| Crystal | Space group | System | experiment | Method | Remark | Calculated Eg^dir [eV] |
|---|---|---|---|---|---|---|
| orthorhombic Ga2AlSb3 | Imm2 | (010) face, 19.5 Å slab | - | DFT-PBE | - | 0.946 |
| pyrite-type germania | - | (001) face, 4.8 Å slab | bulk GeO2 (rutile, P42/mnm): band gap = 4.68 eV | HSE06@PBE | - | 2.570 |
| Hg2Zn2Se2TeS | R3m | (11-20) surface, 10.7 Å film | - | DFT-HSE06 | - | 1.589 |
| tetragonal Li4NH (lithium nitride hydride) | I4_1/a | (110) face, 5.1 Å slab | - | DFT-PBEsol | - | 1.634 |
| ZrMo2O8 | P-3m1 | sheet, 2 layers | - | PBE0@PBE | - | 5.772 |
| rhombohedral GeSb2SeTe3 | R3m | sheet, 1 monolayer | - | DFT-HSE06 | - | 1.143 |
| β-cesium chloride | - | (001) face, 10.3 Å slab | bulk CsCl (CsCl type, Pm-3m): band gap = 8.3 eV (mostly low-temperature values) | DFT-PBE | - | 4.888 |
| tetragonal CsTlClI | P4mm | (110) face, 6.8 Å slab | - | HSE06@PBE | - | 4.001 |
| zinc-blende SiGe | - | - | - | DFT (LDA) | - | 1.679 |
| cuprite copper(I) oxide | - | (111) face, 12.5 Å slab | bulk Cu2O (Pn-3m): band gap = 2.2 eV (direct) | HSE03 | - | 1.506 |
| cubic strontium fluoride | Fm-3m | (311) face, 13.9 Å slab | - | DFT-HSE06 | doubtful: the cell's symmetry or starting geometry may have kept it from a lower structure | 7.024 |
| HgZn2Se3 | Imm2 | (100) surface, 4.1 Å film | - | HSE06@PBE | - | 2.777 |
| SnGeO4 | Cmmm | (010) surface, 10.0 Å film | - | DFT-HSE06 | - | 2.290 |
| wurtzite gallium phosphide | P6_3mc | (10-10) face, 6.7 Å slab | GaP (P63mc): band gap = 2.19 eV (nanostructure, film, 10 K, photoluminescence excitation) | HSE06@PBE | - | 2.423 |
| monoclinic Sn4SSe2Te | Pm | sheet, 2-layer stack | - | HSE06@PBE | - | 0.841 |
| hexagonal In2SeS | P6_3mc | sheet, 3-layer stack | - | HSE06@PBE | - | 1.593 |
| rhombohedral GaAlSb2 | R3m | (11-20) face, 8.8 Å slab | - | HSE06@PBE | - | 1.524 |
| cubic gallium antimonide | - | (110) face, 13.2 Å slab | bulk GaSb (cubic, F-43m): band gap = 0.7 eV (300 K) | rSCAN | - | 0.790 |
| zircon (ZrSiO4) | - | (110) face, 7.0 Å slab | - | HSE06@PBE | - | 6.298 |
| In2AsSb | P3m1 | (11-20) surface, 8.9 Å film | InAs0.50Sb0.50 (alloy, zinc blende, F-43m): band gap = 0.11 eV (film, 5 K, magneto-infrared transmission) | DFT (LDA) | - | 0.947 |
| monoclinic Lu2Si2O7 (lutetium pyrosilicate) | C2/m | - | optical gap = 7.15 eV (10 K, exciton peak in synchrotron VUV luminescence excitation) | PBE0@PBE | - | 7.423 |
| trigonal ZnSiN2 (zinc silicon nitride) | P3m1 | - | - | DFT-PBEsol | - | 0.718 |
| SnPtS2Se2 | Pm | sheet, 2 layers | - | HSE06@PBE | - | 1.750 |
| orthorhombic GeSi3 | Pmma | (110) face, 6.9 Å slab, dangling bonds saturated with H | - | DFT-PBEsol | - | 1.861 |